r2SCAN predicts that Ga$_2$Th$_3$ [P4/mbm] (remark: the magnetic order is undecided) has a magnetic moment per atom of 0.25 Bohr magnetons per atom. r2SCAN+rVV10 gives liberite (lithium beryllium silicate) a conduction-band density of states effective mass of 0.57 m₀, a hole density-of-states effective mass of 3.97 m₀, a smallest vertical gap to the next band up among states near the conduction band edge of 2.49 eV, an effective electron mass m$_n$* in the direction of lowest mass of 0.56 m₀, a heaviest principal electron mass of 0.58 m₀ and an energy separation between the CBM and the opposite-spin conduction band edge of 0.00 eV. r2SCAN gives a H interstitial in AsAu$_3$Sr$_2$ [Fmmm] (remark: in a cell of 12 atoms) a binding energy E$_b$ of one inserted H atom of -0.26 eV and a relaxation volume Ω$_{rel}$ of an interstitial hydrogen atom of 4.5 Å³. r2SCAN+rVV10 predicts that a neutral Te vacancy in PmAg3Te3 [R-3] (remark: 4f moments left out) has a change in total cell magnetization due to one vacancy of 0.00 μB. HSE06+D3 predicts that Ge$_2$SSe [Pmc2$_1$] has a calculated smallest direct band-gap energy E$_g$,dir of 1.68 eV, a calculated E$_g$ (with SOC) of 1.59 eV, a density of 4.76 g/cm³ and an E$_{hull}$ (compound itself excluded from the hull) of 8 meV atom⁻¹. Experimentally, Ge2SSe (alloy, Pnma) has a smallest direct gap of 1.38 eV (polarised absorption and photoreflectance) and a band gap of 1.38 eV (polarised absorption and photoreflectance). r2SCAN predicts that BeS$_2$Y$_4$ [Cmcm] has a degree of elongation of the equilibrium particle shape of 1, a Wulff shape flatness of 1.15, a proportion of the equilibrium particle surface occupied by the dominant facet type of 42 %, a surface energy weighted by Wulff facet area fractions of 0.974 J/m², a formation energy of a 5 nm nanoparticle of -1.100 eV/atom and an ECS sphericity of 0.91. r2SCAN+rVV10 gives a (0001) slab of K$_3$O$_8$P$_2$Sc [P$\bar{3}$m1] (remark: the crystal distorts in a learned potential) a depth of the conduction band minimum below the vacuum level in semilocal DFT of 1.01 eV and a semilocal ionization energy of 5.73 eV. r2SCAN+rVV10 gives CuPdZr [P4/nmm] a magnetic moment per atom of 0.00 Bohr magnetons per atom. r2SCAN gives Pd7Ag2 [P-31m] a calculated E$_{gap}$ of 0.00 eV. G0W0@r2SCAN, before the exciton predicts that As$_2$MoO$_7$ [P2$_1$/c] has a calculated G0W0 band gap without excitonic effects of 5.16 eV. r2SCAN+U gives LuCu4Al7O16 [P2/m] a max. atomic moment of 0.74 μB, a saturation magnetization of 0.00 T and a ferromagnetic stabilization energy relative to the lowest competing magnetic order of -3 meV per magnetic atom. G0W0 with spin-orbit coupling gives Zn2SiSe4 [I-42m] a calculated E$_{gap}$ of 3.54 eV. r2SCAN gives a (100) slab of AsErSe [Pnma] (remark: 4f levels left out) an IP of 5.83 eV. r2SCAN+rVV10 predicts that Sc$_2$Te [Pnma] has a degree of elongation of the equilibrium particle shape of 1.02, a Wulff shape flatness of 1.17, a proportion of the equilibrium particle surface occupied by the dominant facet type of 17 %, a surface energy weighted by Wulff facet area fractions of 1.157 J/m², a formation energy of a 5 nm nanoparticle of -0.737 eV/atom and an ECS sphericity of 0.96. r2SCAN predicts that Co$_{16}$Ge$_8$ReTi$_7$ [Fm$\bar{3}$m] has a density of 8.64 g/cm³, an E$_{hull}$ (compound itself excluded from the hull) of 32 meV atom⁻¹, a cohesive energy E$_c$ of 5.01 eV/atom and a DOS at the Fermi level of 0.20 per eV per atom. r2SCAN gives CrCu$_3$Te$_4$ [P$\bar{4}$3m] a mean atomic volume of 25.6 Å³/atom.